Calculated properties

TlPb3Se4 (space group Cmmm) by r²SCAN+rVV10 -> volume 28.5 Å³ per atom
Rb3TaO4 (space group Pnma) by DFT-r2SCAN -> volume 21.8 Å³ per atom
ZnAlAsSe (space group R3m) by r²SCANh -> volume 22.7 Å³ per atom
Ca2CdP2 (space group Cmc21) by DFT-HSE06 -> net moment 0.00 μB per atom
HgZnS2 (space group R3m) by DFT-r2SCAN -> shear modulus 22 GPa, Young's modulus 59 GPa
Nb3Zn3C (space group Fd-3m) by DFT-r2SCAN -> volume 14.4 Å³ per atom
ScNiIn (space group Pmma) by DFT-r2SCAN -> energy of formation -0.53 eV per atom
Bi2MoO6 (space group Aea2), Pd on Bi's site by the study of a defect (r²SCAN, along one configuration coordinate) -> width of the defect's emission band at half its height, at 300 K 0.60 eV, defect's Huang-Rhys factor 11.1
SrAl2Si2 (space group P-3m1), (10-11) face by DFT-r2SCAN -> adsorption energy of F by r2SCAN -1.627 eV
Ca3Al8ZrO16 (space group Cm) by DFT-r2SCAN -> density 3.94 g/cm³, energy above competing phases 94 meV/atom, cohesive energy 6.28 eV/atom
AgIn3P2Te2 (space group P-4m2), interstitial Cd by r²SCAN+rVV10 -> change of the cell's net moment with one Cd atom added 0.00 μB
Ba3ZnON2 (space group P4/mmm) by DFT-r2SCAN -> density 5.60 g/cm³, energy above competing phases 9 meV/atom, cohesive energy 4.07 eV/atom
Zr7Pd16Ga8Bi (space group Fm-3m) by DFT-r2SCAN (remark: with spin-orbit coupling) -> energy above competing phases 92 meV/atom
CaSc2Te4 (space group C2/m) by the study of doping limits (r²SCAN+rVV10, against HSE06's band edges) -> p-type doping limit above the valence-band top -0.03 eV, n-type doping limit below the conduction-band bottom 0.17 eV
TaFeSi2 (space group Immm) by DFT-r2SCAN -> density 9.41 g/cm³, energy above competing phases 25 meV/atom, cohesive energy 5.92 eV/atom, states at Fermi level 0.36 per eV per atom
La4CoSn8 (space group Pmm2) by DFT-r2SCAN -> density 7.05 g/cm³, energy above competing phases 17 meV/atom, cohesive energy 4.23 eV/atom, states at Fermi level 0.40 per eV per atom
Er5P4Se (space group R-3m) by DFT-r2SCAN -> bulk modulus 94 GPa
chalcopyrite-type zinc germanium diphosphide by the study of doping limits (r²SCAN, against HSE06's band edges) -> p-type doping limit above the valence-band top -0.15 eV, n-type doping limit below the conduction-band bottom 0.232 eV
Sr8Y3Cu8Nb4O29(BO3) (space group P1) by r²SCAN+U -> energy of formation -2.60 eV per atom
HgCd4Te5 (space group R3m), (11-26) face by DFT-r2SCAN (remark: perhaps lowered by a distortion) -> surface energy 0.36 J/m²
La2NiSi2 (space group C2/m), no spin by DFT-r2SCAN -> energy of formation -0.74 eV per atom
Ca5Co3Si4O16 (space group P-1) by r²SCAN+U (remark: the magnetic order is undecided) -> largest atomic moment 2.64 μB, magnetisation 0.30 T, lead of parallel spins over the best other order -1 meV per magnetic atom
CaPtGa (space group Pnma) by DFT-r2SCAN -> volume 19.8 Å³ per atom [lab value: volume = 20.14 Å³/atom (diffraction)]
AuSi15C16 (space group Cm) by DFT-HSE06 -> computed band gap 1.13 eV